First-principles data

According to r2SCAN+rVV10, BaSc₄Os₂Sn [P4mm] has a mass per unit volume of 6.39 g/cm^3, a signed distance to the hull of all other phases (positive above) of 97 meV/atom, a cohesive energy of 5.39 eV/atom and a DOS(E_F) of 0.50 per eV per atom.
According to r2SCAN, V₃Mo₃Te₂Se₁₀ [P31m] has a formation energy of -0.71 eV/atom.
At the r2SCAN level, Hf₃Hg₂B₄ [P3̄m1] shows a modulus of rigidity of 78 GPa and a Young modulus of 201 GPa.
At the r2SCAN+U level, CuV₂O₆ [C2/c] shows a largest atomic magnetic moment of 0.66 μ_B, a saturation magnetization of 0.00 T and a min(E_non-FM) − E_FM of -4 meV per magnetic atom. In the lab, CuV2O6 (P-1) shows an ordered moment of 0.72 μB (for Cu, assuming one of two possible magnetic structures, extrapolated to 0 K, by neutron diffraction, on a powder).
At the HSE06 level, NaY₁₅In₁₅AsO₄₈ [P1] shows a formation energy of -2.54 eV/atom.
According to HSE06, BaThSiO₅ [P2₁/c] has a computed lowest direct bandgap of 5.91 eV.
At the r2SCAN level, NaSr5Ir4O18 [P1] shows a computed energy band gap of 0.20 eV.
At the r2SCAN level, BaSr₃Ga₂Nb₂O₁₂ [P4/nmm] shows a V/N of 12.5 Å^3/atom.